DFT results

BaSi<sub>6</sub>N<sub>8</sub>O (space group Imm2, No. 44), at 6 GPa by PBEsol => computed smallest direct gap 4.394 eV
TiN by LAK => DOS within ~0.2 eV of E<sub>F</sub> 0.427 states/eV per atom, mean Fermi velocity ⟨v<sub>F</sub>⟩ 7.040 10⁵ m/s
WMgSr<sub>2</sub>O<sub>6</sub> (space group P-1, No. 2) by HSE06 => computed VBM–CBM gap 4.50 eV [measured: WMgSr2O6 (I4/m): optical gap 3.6 eV (onset of absorption, approximate)]
ordered LiMg<sub>0.5</sub>Hg<sub>0.5</sub>F<sub>3</sub> (space group R3, No. 146), +3% uniaxial strain along [0001], other dimensions held by PBEsol => lowest zone-center optical phonon frequency (negative if imaginary) 96.00 cm^-1, mean electronic dielectric constant ε<sub>∞</sub> 2.523, long-wavelength refractive index n<sub>∞</sub> averaged over polarisation directions 1.588, linear birefringence (e-ray index minus o-ray index) -0.007
SnS2 (space group P21) by HSE06 => computed VBM–CBM gap 2.63 eV [measured: SnS2 (hexagonal, P-3m1): band gap 2.3 eV]
MgAu2Al (space group Fm-3m) by MS-PBEl => volume 16.6 Å3/atom
alpha-cristobalite SiO<sub>2</sub> (space group P4<sub>1</sub>2<sub>1</sub>2, No. 92) by PET-OMAD-S (machine-learned potential) => polycrystalline shear modulus in the Voigt-Reuss-Hill approximation 37.50 GPa, isotropic Young's modulus in the Voigt–Reuss–Hill (VRH) scheme 54.48 GPa, C11 49.05 GPa, C12 2.77 GPa, C13 -8.82 GPa, C33 39.86 GPa [measured: shear modulus 39.1 GPa (low cristobalite), Young's modulus 65 GPa (low cristobalite, 296 K), C11 59.4 GPa (single crystal, Brillouin scattering), C12 3.8 GPa (Brillouin scattering), C13 -4.4 GPa (Brillouin scattering), C33 42.4 GPa (single crystal, Brillouin scattering)]
NbBaP<sub>2</sub>O<sub>8</sub> (space group C2/m, No. 12), +2.25% uniaxial strain along [100], other dimensions held by PBEsol => lowest zone-center optical phonon frequency (negative if imaginary) 49.09 cm^-1
In<sub>2</sub>Te<sub>5</sub> (space group I4/m, No. 87) by PET-OMAD-S+D3(BJ) (machine-learned potential) => lowest zone-center optical phonon frequency (negative if imaginary) 38.34 cm^-1, mean phonon thermal conductivity κ<sub>ph</sub> at a temperature of 300 K 1.739 W m-1 K-1, phonon thermal conductivity perpendicular to the c-axis at 300 K 1.768 W m-1 K-1, κ<sub>L</sub> along the c axis at 300 K 1.683 W m-1 K-1, directionally averaged lattice thermal conductivity at 300 K without isotope scattering 1.755 W m-1 K-1 [measured: In2Te5 (C2/c): thermal conductivity 0.411 W/(m K) (along c, 300 K, less the electrons' part, PPMS two-probe thermal transport), thermal conductivity 0.916 W/(m K) (in the basal plane, 300 K, less the electrons' part, PPMS two-probe thermal transport)]
ordered GeS<sub>0.5</sub>Se<sub>0.25</sub>Te<sub>0.25</sub> (space group C2/m, No. 12) by PET-OMat-S (machine-learned potential) (remark: without LO-TO splitting) => top zone-centre optical mode 176 cm^-1
Bi<sub>2</sub>OSe<sub>2</sub> (space group C2/m, No. 12) by r²SCAN+D3(BJ) => volume 25.3 Å3/atom
ScInS3 (space group R3c), on the lattice of ScBiS3 by HSE06 => computed smallest direct gap 2.232 eV